| Compound | Space group | Theory | Compression modulus [GPa] | observed |
|---|---|---|---|---|
| Y3ScO6 | Ia-3 | r2SCAN | 153 | - |
| YTe2 | P4/nmm | r²SCAN+rVV10 | 65 | - |
| AgMgGaSe3 | C2221 | r²SCAN+rVV10 | 56 | - |
| Zn2SiTe4 | I-4 | r²SCAN+rVV10 | 40 | - |
| antiperovskite Co3SnC | Pm-3m | r2SCAN | 220 | - |
| vacancy-ordered double perovskite cesium hexabromotellurate(IV) | - | r²SCAN+rVV10 | 15 | bulk modulus 14 GPa (powder, synchrotron X-ray diffraction to 10.3 GPa in neon) |
| CsBaPS4 | Pnma | r2SCAN | 22 | - |
| BiPd3O6 | Cmmm | r2SCAN | 187 | - |
| RbFeIO6 | P312 | r²SCAN+U | 52 | - |
| LaNiSb | P63/mmc | r2SCAN | 88 | - |
| Na3BrCl2 | P-3m1 | r2SCAN | 26 | - |
| KPrSiS4 | P21 | r2SCAN | 24 | - |
| titanium disulphide | P-3m1 | r2SCAN | 31 | bulk modulus 45.9 GPa |
| PtIn | C2/m | r2SCAN | 146 | - |
| Sc4Ni3Si | Pmm2 | r2SCAN | 100 | - |
| Au5Tl | P6/mmm | r2SCAN | 99 | - |